Simulation summary

Ta2Pd [P4/nmm, no. 129] was studied in r2SCAN+D3(BJ)-ATM, where its volume equals 16.8 A^3/atom. half-Heusler TiPtGe was studied in DFT-PBEsol, where its volume equals 17.3 A^3/atom. BaNiSn [P213, no. 198] was studied in PET-OMat-S (machine-learned potential), where its volume equals 28.6 A^3/atom. ordered Hf0.8Zr0.2C [I4/mmm, no. 139] was studied in PET-OMat-S (machine-learned potential), where its volume equals 12.6 A^3/atom. Within DFT-PBEsol, LaC8 [P6/mmm, no. 191] is found to have a volume of 11.2 A^3/atom. Ni3Zn3Ga [R-3m, no. 166] was studied in DFT-r2SCAN, where its volume equals 12.9 A^3/atom. InAlTe3 [Cc, no. 9] was studied in r2SCAN+D3(BJ)-ATM, where its volume equals 34.2 A^3/atom. NbSi [P213, no. 198] was studied in PET-MAD-S 1.6 (machine-learned potential), where its volume equals 15.8 A^3/atom. Within HISS, Pd4Ni5 [I4/mmm, no. 139] is found to have a volume of 13.5 A^3/atom. Within DFT-PBEsol, α′-Ag3In [Pm-3m] is found to have a volume of 17.7 A^3/atom. Experimentally, Ag3In (Pm-3m) has a volume of 17.79 Å³/atom (diffraction). AuAgCuIn3 [C2/m] was studied in DFT-r2SCAN, where its volume equals 19.9 A^3/atom. Within r2SCAN+rVV10, Ti2VSi2Ge [Cmmm] is found to have a volume of 14.2 A^3/atom.